Calculations on the ordered Mg0.2Cd0.8S (11-20) surface [#160] (6.2 Å thin film) with EV93 yield an ionization potential of 5.61 eV. With DFT (PBEsol), we obtain for the (100) surface of YNiGe2 [Cmcm] (4.0 Å film) an E_vac − EF of 4.07 eV. Calculations on AsSZr [#71] with HSE06 hybrid DFT (remark: doubtful: it includes the strain energy of another functional's geometry) yield an enthalpy of formation of -1.40 eV per atom. With r2SCAN meta-GGA, we obtain for a substitutional Hf impurity at the Cu site (Hf_{Cu}) in tetragonal copper cadmium germanium selenide (1 in every 8 substituted) a calculated max. energy gap near EF of 0.365 eV and a calculated electronic gap between occupied and empty levels of 0.000 eV. Experiment gives undoped Cu2CdGeSe4 (I-42m) a band gap of 1.14 eV (powder, external quantum efficiency edge).